First-principles data

rhombohedral AlGa4Sb5(11-20) surface (R3m), thickness t = 4.3 Å
functional: PBE
remark: doubtful: it includes the strain energy of another functional's geometry
surface energy σ: 0.40 J/m2

rhombohedral dichromium tritelluride (R-3)
functional: PBEsol
density of states within about 0.4 eV of the Fermi energy: 0.373 states/eV per atom
spin polarization near EF: 74.94 %
maximum local spin moment: 3.152 μ_B
observed: Cr2Te3 (trigonal, Cr-deficient NiAs-type, P-31c): ordered moment = 2.6 μB (for Cr, neutron diffraction)

chalcopyrite MgSnAs2 (I-42d), (110) surface, 4.3 Å film
functional: HSE06@PBE
computed VBM–CBM gap: 1.87 eV

Ba2SnTiO6 (Fm-3m), Fe substituting for Ti, 1 in 4
functional: PBE
energy of substitution: 6.69 eV